First-principles data

InGa2Sb3 in Imm2
functional: PET-MAD-S 1.6 (machine-learned potential)
volume: 30.8 Å³/atom

ZnMnF4 in P4/mmm
functional: CHGNet 0.3.0 (machine-learned potential)
volume: 11.5 Å³/atom

AuHgGe8 in C222
functional: AM05
volume: 19.6 Å³/atom

V in Im-3m
functional: revPBE
volume: 13.8 Å³/atom
expt.: volume 13.88 Å³/atom (diffraction)

K2ZnO2 in Immm
functional: PBEsol+U
volume: 17.3 Å³/atom

TiNiSi in F-43m
functional: MACE-MPA-0 (machine-learned potential)
volume: 14.4 Å³/atom
expt.: TiNiSi (Pnma): volume 13.19 Å³/atom (diffraction)

Cs3BrI2 in C2/m, (010) in-plane biaxial strain of +1%
functional: DFT (PBEsol)
volume: 44.0 Å³/atom

monoclinic BaBiO3 in C2/m, +1.5% biaxial strain in the (001) plane
functional: DFT (PBEsol)
volume: 16.6 Å³/atom
expt.: unstrained BaBiO3 (C2/m): volume 16.51 Å³/atom (diffraction)

LaCrGa4 in Pmma
functional: DFT (PBE)
volume: 19.4 Å³/atom

V3CP in Cmcm
functional: DFT (PBE)
volume: 11.4 Å³/atom

WMo2ReS8 in Imm2, (010) in-plane biaxial strain of +0.8%
functional: PBE+D3(BJ)
volume: 17.4 Å³/atom

Mo2SSe2Te in P3m1, -1.5% [0001] uniaxial strain
functional: MACE-MPA-0+D3(BJ) (machine-learned potential)
volume: 20.3 Å³/atom

CaSnPbCl6 in P312, +1.2% biaxial strain in the (0001) plane
functional: PET-OMat-S (machine-learned potential)
volume: 31.1 Å³/atom

Zn2SeTe in P-4m2, (100) in-plane biaxial strain of +1%
functional: DFT (PBEsol)
volume: 25.4 Å³/atom

W3TiS3Se5 in P3m1
functional: PBE+D3(BJ)
volume: 19.1 Å³/atom

half-Heusler NiMnSb
functional: DFT (r2SCAN)
volume: 17.0 Å³/atom
expt.: volume 17.16 Å³/atom (diffraction)

rock-salt GeSe
functional: DFT (r2SCAN)
volume: 22.2 Å³/atom
expt.: GeSe (Pnma): volume 22.91 Å³/atom (diffraction)

RuCo3 in Pm-3m
functional: MACE-MPA-0 (machine-learned potential)
volume: 11.7 Å³/atom

w-BN
functional: DFT (LDA)
volume: 5.8 Å³/atom
expt.: BN (F-43m): volume 5.91 Å³/atom (diffraction)

InGa3P3As in Cm
functional: DFT (PBEsol)
volume: 22.0 Å³/atom

C16 Zr2Ni, (100) in-plane biaxial strain of +1.5%
functional: CHGNet 0.3.0 (machine-learned potential)
volume: 18.7 Å³/atom
expt.: unstrained Zr2Ni (I4/mcm): volume 18.32 Å³/atom (diffraction)

ZrMoGeSi3 in Amm2
functional: WC
volume: 15.2 Å³/atom

NiRu3Si8 in Pm-3m
functional: DFT (PBEsol)
volume: 14.3 Å³/atom

Mg5CdO6 in P2/m
functional: MACE-MPA-0 (machine-learned potential)
volume: 10.4 Å³/atom